First-principles data

antimony sulfide, two-dimensional crystal by PBE+D3(BJ) (remark: without LO-TO splitting) -> highest phonon wavenumber at q = 0 (without LO–TO splitting) 292 cm-1
AlAsGaN in P3m1 by r²SCAN+D4 -> N(E) within ~0.2 eV of EF 0.093 states/eV per atom
A15 trivanadium silicide in Pm-3n, at 8 GPa by DFT (PBEsol) -> N(E) within ~0.2 eV of EF 1.486 states/eV per atom
CoFe3MnNi3 in Pmm2, at 6 GPa by DFT (PBEsol) -> net magnetic moment μ 1.63 μB per atom
MnFeNi2 in I-4m2 by PET-OMat-S (machine-learned potential) (remark: without LO-TO splitting) -> highest phonon wavenumber at q = 0 (without LO–TO splitting) 264 cm-1
CrO3Sb in P4mm, at 6 GPa by DFT (PBEsol) -> unit-cell edge length a 3.759 Å, lattice parameter c 3.939 Å, density 6.617 g/cm3, average nearest-neighbour interatomic distance 1.961 Å, average nearest-neighbor distance at the 4-coordinate Sb site 2.268 Å
Co2NiSi6 in P-3m1, -1% equibiaxial strain in (0001) by DFT (PBEsol) -> strain along the (0001) plane normal 0.588 %
MgZnNBr in R3m by PBE+D3(BJ) -> unit-cell edge length a 3.353 Å, lattice parameter c 18.30 Å, density 5.134 g/cm3, average nearest-neighbour interatomic distance 2.286 Å
spinel CdAl2S4 in Fd-3m by HSE06 hybrid DFT -> theoretical minimum direct band gap 3.545 eV [measured: CdAl2S4 (I-4): optical gap = 3.94 eV (assuming a direct transition, at 85 K, from optical transmittance and reflectance, on a single crystal)]
Nb6W in Fmmm, +2.4% strain along the [100] axis, no transverse cell relaxation by DFT (PBE) -> theoretical bandgap 0.00 eV
Ga3AlN4 in Amm2, at 1.5 GPa by DFT (PBEsol) -> harmonic mean of the directional hole effective masses 0.440 m_0
In3P2Sb in Imm2 by MACE-MPA-0 (machine-learned potential) (remark: without LO-TO splitting) -> highest phonon wavenumber at q = 0 (without LO–TO splitting) 309 cm-1 [measured: In3P2Sb (alloy, F-43m): highest zone-centre phonon = 295 cm⁻¹ (film, room-temperature Raman scattering)]